Compound & Space group & System & Theory & Remark & Result & expt. \\
\hline
Ti5VAl2C4 & P3m1, no. 156 & - & DFT-r2SCAN & - & density 4.400 g/cm³; avg. NN distance rNN 2.204 Å; unit cell dimension a 3.044 Å; length of lattice vector c 18.45 Å; average distance from the V site to its 3 nearest neighbors 2.019 Å & - \\
hexagonal Sb2Te & P-3m1 & +1.5% biaxial strain in the (10-10) plane, other dimensions held & r²SCAN+D3(BJ) & without LO-TO splitting & top zone-centre optical mode 174 cm-1 & Sb2Te (P-3m1): highest zone-centre phonon 162 cm⁻¹ (film, Raman at room temperature) \\
KAgO2 & C2/c, no. 15 & - & DD-r²SCANH & - & theoretical lowest direct band-gap energy E_dir 4.285 eV & - \\
mercuric oxide (HgO) & P6_3mc, no. 186 & - & DFT-PBEsol & - & volume per atom 17.2 Å^3/atom & HgO (Imm2): volume 16.13 Å³/atom (diffraction) \\